Simulation summary

compound & space group & case & experiment & method & remark & volume [Å³/atom] \\
\hline
ordered AlP₀.₅As₀.₅ & P4̄m2, #115 & (001) in-plane biaxial strain of -2.4% & - & GFN1-xTB (tight binding) & - & 21.0 \\
ZnSiO₃ & Imm2, #44 & (010) in-plane biaxial strain of +1% & unstrained ZnSiO3 (C2/c): volume = 11.05 Å³/atom (diffraction) & PET-OMat-S (machine-learned potential) & - & 9.2 \\
wurtzite GaAs & P6₃mc, #186 & - & GaAs (F-43m): volume = 22.59 Å³/atom (diffraction) & PBE+D3(BJ) & - & 23.1 \\
Ni₂FeMn & Cmmm, #65 & (100) in-plane biaxial strain of +1.2% & - & PET-OMat-S (machine-learned potential) & - & 11.7 \\
W2MoSi6 & C2/m & -0.5% biaxial strain in the (001) plane & - & DFT-PBEsol & - & 13.3 \\
ordered InGa₀.₅Al₀.₅O₃ & R3, #146 & - & - & SevenNet-0+D3(BJ) (machine-learned potential) & - & 11.0 \\
NiRu₃ & Pmmm, #47 & (001) in-plane biaxial strain of +1% & - & DFT-PBEsol & - & 12.9 \\
CdS & P6₃mc, #186 & pressure: 12 GPa & CdS (F-43m) at ambient pressure: volume = 24.81 Å³/atom (diffraction) & PET-OMat-S (machine-learned potential) & - & 22.4 \\
HfSi₂O₆ & C2, #5 & - & - & DFT (LDA) & - & 13.3 \\
ordered MoSe₁.₂₅Te₀.₇₅ & Pm, #6 & (001) in-plane biaxial strain of -1.5% & - & SevenNet-0+D3(BJ) (machine-learned potential) & - & 21.6 \\
BiBaLi & P6̄2m, #189 & under uniaxial strain of +2% in the [0001] direction & - & PBE+D3 & - & 34.2 \\
MgCdSSe & P3m1 & - & - & PET-OMAD-S (machine-learned potential) & - & 25.4 \\
TaBiSn₂O₆ & R3̄, #148 & - & - & DFT-r2SCAN & - & 14.7 \\
ordered SrZr₀.₅Hf₀.₅O₃ & Fm3̄m, #225 & - & - & DFT-r2SCAN & - & 14.1 \\
Sn₃TiS₈ & R3̄m, #166 & under uniaxial strain of +2% in the [112̄0] direction & - & DFT (LDA) & - & 21.6 \\
Sc2MnSiN4 & P-6m2 & - & - & SevenNet-l3i5 (machine-learned potential) & doubtful: it relaxed to a cell whose proportions differ from the given one's by over 8% & 11.4 \\
TiNbC2 & R-3m & - & - & DFT-r2SCAN & - & 10.7 \\
Ti₃CN₂ & Cmmm, #65 & - & - & DFT-PBEsol & - & 9.5 \\
CaSnMoO6 & P312 & - & - & DFT-PBEsol & - & 13.3 \\
Cr₇KO₁₂ & R3̄, #148 & - & - & PBE+U & - & 10.3 \\
Ni₂CoFe₃ & P4/mmm, #123 & (001) in-plane biaxial strain of -1% & - & DFT-PBE & - & 11.2 \\
rutile SnO₂ & - & (110) in-plane biaxial strain of +1% & unstrained SnO2 (P42/mnm): volume = 11.91 Å³/atom (diffraction) & AM05 & - & 12.4 \\
ordered BaSn₀.₅Ge₀.₅F₄ & P4mm, #99 & - & - & r²SCAN+rVV10 & - & 16.1 \\
B₂NAs & Amm2, #38 & - & - & PET-OMat-S+D3(BJ) (machine-learned potential) & - & 13.0 \\
Cd₂SO & P4/mmm, #123 & - & - & DFT-PBE & - & 17.3 \\
In3GaAl4O12 & R3 & at 20 GPa & - & MACE-MPA-0 (machine-learned potential) & - & 9.4 \\
ordered AlP₀.₈As₀.₂ & R3m, #160 & - & - & PET-MAD-S 1.6 (machine-learned potential) & - & 21.0 \\
Al₁₀CrTa & P312, #149 & - & - & DFT (LDA) & - & 14.8 \\
InScYN₃ & Imm2, #44 & - & - & SevenNet-l3i5+D3(BJ) (machine-learned potential) & - & 12.9 \\
rock-salt BaS & Fm3̄m, #225 & - & volume = 32.58 Å³/atom (diffraction) & AM05 & - & 32.5 \\
Tl₃AsSe₃ & R3m, #160 & pressure: 1 GPa & Tl3AsSe3 (R3m) at ambient pressure: volume = 28.50 Å³/atom (diffraction) & MS2 & - & 27.6 \\
ordered CoGe₀.₂₅Si₀.₇₅ & R3, #146 & - & - & GFN1-xTB (tight binding) & - & 11.6 \\